CdI2-type hafnium(IV) selenide
functional: CHGNet 0.3.0+D3(BJ) (machine-learned potential)
volume: 23.9 Å³ per atom

tetragonal Cu<sub>2</sub>S (cuprous sulfide) (I4<sub>1</sub>/amd), substitutional arsenic impurity at the sulfur site, on 1 of 8 sublattice sites
functional: DFT-PBEsol
lattice constant a: 6.894 Å
lattice constant c: 3.752 Å
mean distance from the doped site to its 4 nearest neighbours: 2.341 Å
change in volume per atom: 1.860 %

rhombohedral GeSi<sub>3</sub> (R3), neutral silicon-site vacancy (site 3 of 5), periodic cell with 24 atoms
functional: DFT-HSE06
remark: doubtful: the moment doesn't fit the electron count, so bands are partly filled on this k-mesh
calculated gap between filled and empty levels: 0.000 eV
net spin moment of the cell: 1.248 μB
largest spin moment on one atom: 0.202 μB

tetragonal K<sub>2</sub>PtH<sub>4</sub> (I4/mmm), (100) surface plane, 14.2 Å thin film
functional: PBE0@PBE
calculated band gap: 4.46 eV

hexagonal gadolinium(III) oxide, (0001) surface plane, 5.8 Å thin film
functional: LDA+U
remark: doubtful: it includes the strain energy of another functional's geometry
surface energy: 1.08 J/m²

rhombohedral Li<sub>2</sub>PNO<sub>6</sub> (R32), substitutional manganese impurity at the lithium site, on 1 of 8 sublattice sites
functional: AM05
remark: doubtful: the moment doesn't fit the electron count, so bands are partly filled on this k-mesh
calculated widest gap near the Fermi level: 1.456 eV
calculated gap between filled and empty levels: 0.000 eV

monoclinic NaAuO<sub>2</sub> (sodium aurate) (C2/m), (100) surface plane, 8.9 Å thin film
functional: PBE+D4
remark: doubtful: it includes the strain energy of another functional's geometry
surface energy: 0.42 J/m²

orthorhombic HfTi<sub>3</sub> (Imm2), (100) surface plane, 6.0 Å thin film
functional: DFT-PBE
work function: 2.58 eV

GeS (R3m), (11-20) surface, 7.5 Å film
functional: DFT-PBE
surface energy: 0.15 J/m²

tetragonal SnGeSi<sub>6</sub> (P-42m), substitutional bismuth impurity at the tin site, on 1 of 4 sublattice sites
functional: DFT-PBEsol
substitution energy: 0.98 eV

Hf2InC MAX phase (P63/mmc), Si substituting for C, 1 in 8
functional: DFT (LDA)
substitution energy: 3.08 eV

cubic Laves phase ZrV<sub>2</sub>, substitutional cobalt impurity at the vanadium site, on 1 of 16 sublattice sites
functional: DFT-PBEsol
density of states within about 0.4 eV of the Fermi level: 1.463 states/eV per atom

B1 silver(I) chloride
functional: SevenNet-l3i5 (machine-learned potential)
volume: 22.2 Å³ per atom
experiment: volume 21.33 Å³/atom (diffraction)

GaBP2 (R3m)
functional: DFT-r2SCAN
formation energy: -0.23 eV per atom

rhombohedral GaLuO<sub>3</sub> (R3c)
functional: DFT-PBE
volume: 11.8 Å³ per atom

AlB2-type lutetium diboride (P6/mmm), (11-20) surface plane, 6.4 Å thin film
functional: DFT-PBEsol
remark: doubtful
density of states within about 0.2 eV of the Fermi level: 0.517 states/eV per atom

cuprite dicopper oxide, (111) surface plane, 9.9 Å thin film
functional: DFT-PBE
electron affinity: 4.36 eV
experiment: Cu2O (cuprite, Pn-3m): electron affinity 3.1 eV (300 K, approximate value)

rhombohedral Ga<sub>5</sub>As<sub>4</sub>Sb (R3m), (11-20) surface plane, 6.1 Å thin film
functional: DFT-PBEsol
remark: doubtful: the gap is so narrow that the bands may be crossed or inverted
calculated band gap: 0.11 eV

trigonal HfZr<sub>3</sub>Se<sub>8</sub> (P-3m1), free-standing 2D crystal, layer count 2
functional: rev-vdW-DF2
ionization energy: 5.70 eV

monoclinic Ba<sub>2</sub>YInTe<sub>5</sub> (P2<sub>1</sub>), neutral tellurium on the indium site, periodic cell with 36 atoms
functional: DFT-PBE
net spin moment of the cell: 1 μB
largest spin moment on one atom: 0.270 μB

cubic Na<sub>4</sub>TaNb<sub>3</sub>O<sub>12</sub> (Im-3m)
functional: DFT-PBE
calculated band gap: 1.86 eV

rhombohedral GaBSb<sub>2</sub> (R3m)
functional: DFT-PBEsol
lattice constant a: 3.990 Å
lattice constant c: 19.95 Å

Al2SeS (R3m), sheet, 2 layers
functional: PBE+D3(BJ)
remark: doubtful
electron affinity: 4.14 eV

RhGe (Pnma), (001) surface, 9.7 Å film
functional: DFT-r2SCAN
remark: doubtful: it includes the strain energy of another functional's geometry
surface energy: 1.72 J/m²